Computed values

Task: estimate the SevenNet-0 (machine-learned potential) result for FeNi3 (Pmmm).
Answer: volume per atom 10.9 Å³/atom
As measured, FeNi3 (Pm-3m) has a volume of 11.14 Å³/atom (diffraction).

Q: What does PBE give for the lithium gallium aluminum oxide Li2GaAlO4 (C2221, no. 20) (biaxially strained by -2% in the (001) plane)?
A: The calculated lowest direct bandgap is 3.928 eV.

Task: estimate the optB88-vdW result for Ge3Si3N8 (P-6, no. 174) (remark: doubtful).
Answer: reciprocal of the direction-averaged inverse hole effective mass 4.591 m0

Task: estimate the PBE+U result for H4CoO2Cl2 (C2/m, no. 12).
Answer: largest local spin magnetic moment μ_spin 2.626 μB
In experiments on it, the ordered moment is 3.3 μB (single crystal, for Co, neutron diffraction).